{"formula": "Fe3Co2", "sg": "P4/mmm, no. 123", "case": "(1 1 0) surface plane, slab thickness = 7.9 Å", "xc": "PBEsol", "WF [eV]": 4.97}
{"formula": "MgZnS2", "sg": "P3m1, no. 156", "case": "(11-20) surface plane, slab thickness = 3.9 Å", "xc": "PBEsol+D3", "computed bandgap [eV]": 3.33}
{"formula": "OsBiSe", "sg": "P21/c", "case": "(010) surface, 12.8 Å film", "xc": "HISS", "γ_surf [J/m^2]": 1.11}
{"formula": "Ba2Cu2CoO2S2", "sg": "I4/mmm, no. 139", "xc": "HSE06", "highest spin moment of any atom [Bohr magnetons]": 2.602, "measured": "ordered moment = 4.5 μB (for Co, 5 K, powder neutron diffraction)"}